| compound | space group | functional | result | lab value |
|---|---|---|---|---|
| cobalt metavanadate (CoV2O6) | I4/mmm | r²SCAN+U | volume 27.1 Å³/atom | CoV2O6 (C2): volume 11.12 Å³/atom (diffraction) |
| La3(CN2)4I | P21/m | r²SCAN+rVV10 | energy of formation -1.02 eV/atom | - |
| Mn2FeSb2 | Pnma | DFT (r2SCAN) | density 7.49 g/cm³; energy above competing phases 120 meV/atom; cohesive energy 3.31 eV/atom; states at Fermi level 0.39 per eV per atom | - |
| Mn4AuAl | P4/mmm | DFT (r2SCAN) | theoretical band gap 0.00 eV | - |
| LiMnZnAs2 | I-4 | DFT (r2SCAN) | largest atomic moment 4.00 μB; magnetisation 0.47 T; size of the spin polarisation at Fermi level 100 %; lead of parallel spins over the best other order 112 meV per magnetic atom | - |
| K6MgBi3 | P63/mmc | DFT (PBEsol) | volume 40.0 Å³/atom | - |
| BeFeAlO4 | Imma | r²SCAN+U | bulk modulus 206 GPa | - |
| Li2CdI4 | R3m | r²SCAN+rVV10 | energy of formation -1.04 eV/atom | - |